First-principles data

crystal  space group  case  experimental value  theory  remark  result
Cu2CdPbTe4  I-42m  -  -  AM05  -  formation energy -0.03 eV atom⁻¹
cesium hexafluorobromate  R-3m, #166  +3% uniaxial strain along [0001]  unstrained CsBrF6 (R-3): volume 17.48 Å³/atom (diffraction)  r2SCAN  -  cell volume per atom 18.7 Å3/atom
selenium  C2/m, #12  at 8 GPa  -  HSE06+D3(BJ)  doubtful  enthalpy difference with respect to the R-3m structure 7.510 meV per atom
FeGeMnRh  F-43m, #216  -2.4% biaxial strain in the (111) plane  -  r2SCAN  -  cell volume per atom 12.3 Å3/atom
Al2Ga2NP3  Cm, #8  -  -  PET-OMat-S (machine-learned potential)  -  cell volume per atom 17.9 Å3/atom
RhCo3Ag3Cu  P-4m2  -  -  PET-OMat-S (machine-learned potential)  -  C44 53.29 GPa; Hill-averaged Poisson ratio 0.411
VSe2  P63mc  on the lattice of TaSe2  -  LDA  -  magnetization M 0.25 Bohr magnetons per atom
Hf3S5Se5Ti2  Cm, #8  -3% biaxial strain in the (010) plane  -  HSE06+D3(BJ)  -  computed Eg 0.48 eV
HgInPd10Se2  I4/mmm, #139  -1% biaxial strain in the (001) plane  -  r2SCAN  -  cell volume per atom 16.5 Å3/atom
SnGePb4  Cm  -3% uniaxial strain along [010]  -  r2SCAN  -  distance from tin to the furthest atom in its first coordination sphere 2.925 Å; average lateral strain 1.006 %
Si2Ti3Zr  Fmm2, #42  -  -  r2SCAN  -  cell volume per atom 16.5 Å3/atom
AgAlMoPt  F-43m, #216  -  -  r2SCAN  -  density of states N(E) averaged over approximately EF ± 0.2 eV 0.692 states/eV per atom; mean carrier speed at the Fermi energy 2.882 10⁵ m/s; DOS spin polarization near EF 66.84 %; largest local magnetic moment (spin contribution) 1.293 μB